When Pb1 Se5 Sn4 (space group I4/mmm) (+2.4% biaxial strain in (001), no Poisson relaxation) is calculated with DFT (PBEsol), the calculated band gap is 0.00 eV.
We ran PET-OMAD-S (machine-learned potential) on Li6PAs (space group P-6m2) and found that its E_form is -0.71 eV/atom.
We ran DFT (PBE) on zinc-blende gallium antimonide and found that its isotropic shear modulus μ (Hill approximation) is 28.46 GPa, its Young's modulus E in the Hill approximation is 70.73 GPa, its single-crystal elastic constant C11 is 72.83 GPa, its single-crystal elastic constant C12 is 32.25 GPa, its single-crystal elastic constant C44 is 35.70 GPa and its Poisson's ratio (Hill) is 0.242. Measurements on it find a shear modulus of 34.2 GPa (isotropic average of measured elastic constants), a Young's modulus of 88 GPa (zincblende, isotropic polycrystal average), a C11 of 88.5 GPa (single crystal, 298 K, adiabatic), a C12 of 40.23 GPa (single crystal, 300 K), a C44 of 43.2 GPa (ZnS type, single crystal, adiabatic) and a Poisson's ratio of 0.3 (sphalerite).
When As1 Ga3 Sb2 (space group I-4m2) (+3% isotropic strain within the (001) plane) is calculated with DFT (PBEsol), the out-of-plane strain normal to (001) is -2.907 %.
When Cd1 Mg2 Te5 Zn2 (space group Imm2) (-1.5% isotropic strain within the (010) plane) is calculated with PBE0+D3(BJ)-ATM, the calculated minimum vertical band gap is 3.021 eV.
We ran DFT (PBEsol) on Fe6 Pd1 Pt1 (space group P4/mmm) and found that its magnetic moment per atom is 2.07 μB per atom.
When SnSi6Ge7 (space group C2) (-1% biaxial strain in the (100) plane) is calculated with DFT (PBE) (remark: doubtful: it includes the strain energy of another functional's geometry), the strain energy is 7.217 meV/atom.
When Mn2 P2 S3 Se3 (space group R3) (+1% isotropic strain within the (0001) plane) is calculated with vdW-DF-cx, the maximum site-projected spin moment is 4.238 μ_B. Measurements on unstrained MnPS1.5Se1.5 (alloy, layered rhombohedral, MnPSe3 type, R-3) find an ordered moment of 4.37 μB (for Mn, 15 K, neutron magnetic PDF).
When Ge1 Sc1 Tl1 (space group F-43m) is calculated with DFT (r2SCAN), the V/N is 25.3 Å3/atom.
When SnSi2 (space group Fm-3m) is calculated with GFN1-xTB (tight binding), the ΔE relative to P-3m1 is 717.6 meV/atom.
We ran PBE+D3(BJ) on S3 Te1 W2 (space group Pmc2_1) (uniaxial strain ε = -2.4% along [100]) and found that its a is 3.161 Å, its b-axis lattice constant is 5.591 Å, its lattice parameter c is 12.85 Å, its ρ_calc is 8.650 g/cm^3, its avg. NN distance rNN is 2.454 Å and its shortest bond length from S to its first coordination sphere is 2.397 Å.
We ran Stillinger-Weber (force field) on zinc-blende ZnS (space group F-43m) (-2% biaxial strain in the (111) plane) and found that its min. optical phonon freq. at Γ (imag. as negative) is 476.1 cm⁻¹.